Simulation summary

Pt_Pd in delta-Al3Pd2 (sublattice concentration 1/12) was studied in MS2 (remark: doubtful: it includes the strain energy of another functional's geometry), where its substitution energy equals -0.53 eV. Within PET-MAD-S 1.6 (machine-learned potential), the (11-20) surface of TiNbAlC (P63mc) (6.2 Å film) is found to have a surface energy of 2.68 J/m2. Within PET-OMat-S (machine-learned potential), Ge_Si (q = 0) in Ge2Si (Imma) (30-atom host supercell, Ge-rich regime) is found to have a formation energy of 0.02 eV. Within DFT-r2SCAN, AlInO6ScY (R3) is found to have a lattice constant a of 5.346 Å and a lattice constant c of 13.86 Å. H_O (site 3 of 6) in ordered Al1.5Ga0.5O3 (Cm) (sublattice concentration 1/24) was studied in DFT-PBEsol, where its substitution energy equals 7.03 eV. Within PET-OMat-S (machine-learned potential), orthorhombic iron tetraboride is found to have a volume of 7.2 Å³/atom. Experimentally, it has a volume of 7.28 Å³/atom (diffraction). Mo_Co (q = 0) in ordered Mo0.5W0.5Co2 (F-43m) (24-site supercell) was studied in DFT-PBEsol, where its density of states within about 0.4 eV of the Fermi level equals 1.482 states/eV per atom. A two-dimensional crystal of niobium diselenide (P6_3/mmc) (3L) was studied in DFT-r2SCAN, where its density of states within about 0.2 eV of the Fermi level equals 0.838 states/eV per atom. Within DFT-PBE, the (100) CMo2NTi2 surface (Imm2) (film thickness 6.3 Å) is found to have a density of states within about 0.2 eV of the Fermi level of 1.045 states/eV per atom. Va_Se (q = 0) (next to 2 Mo and 1 Ta) in tantalum tungsten molybdenum selenide (TaWMo2Se8) (Pmm2) (24-site supercell, all Δμ = 0 relative to the elemental phases) was studied in optB88-vdW (remark: doubtful: it includes the strain energy of another functional's geometry), where its formation energy equals 2.37 eV. Hg_In (site 3 of 3) in ordered In1.5Al0.5O3 (R3) (sublattice concentration 1/12) was studied in DFT-r2SCAN, where its theoretical widest gap near the Fermi level equals 1.833 eV and its theoretical gap between filled and empty levels equals 0.000 eV. Within DFT-r2SCAN, Hf substituting for Ta in TaSiAs (P4/nmm) (1 in 8) is found to have a substitution energy of -0.70 eV.